Computed values

Calculations on tetragonal AgCuHgSiS4 (space group I-4) with TASK yield an electron effective mass m* of 0.25 m₀. Calculations on tetragonal Fe5Co3 (space group I4/mmm) with BLYP (remark: doubtful: it includes the strain energy of another functional's geometry) yield a ΔHf of -0.04 eV/atom. Calculations on orthorhombic BaSrRhH5 (space group Imm2) (+1.2% uniaxial strain parallel to [100]) with vdW-DF-cx yield a calculated lowest direct bandgap of 0.734 eV. Calculations on Ba2HfFeO6 (space group Fm-3m) with HSE12 yield a largest atomic spin magnetic moment of 1.980 μB. Calculations on Co4Si (space group I4/m) (spins alternating (001) planes) with DFT (PBEsol) yield a net spin moment of 0.00 μB/atom. Calculations on rhombohedral ZrTe2 (space group R-3m) with DFT-LDA yield a ΔHf of -0.87 eV/atom. In experiments on ZrTe2 (P-3m1), the formation enthalpy is -294.1 kJ/mol (powder, 298.15 K, fluorine combustion calorimetry). With LAK, we obtain for cubic V3Au (space group Pm-3m) a N(E) within ~0.2 eV of EF of 1.594 states/eV per atom and a mean Fermi speed of 2.709 10⁵ m/s. Calculations on tetragonal Mo2B (space group I4/mcm) (+0.5% uniaxial strain along [001]) with PET-OMAD-S (machine-learned potential) yield a volume of 12.0 A^3/atom. Experimentally, unstrained Mo2B (I4/mcm) has a volume of 12.15 Å³/atom (diffraction).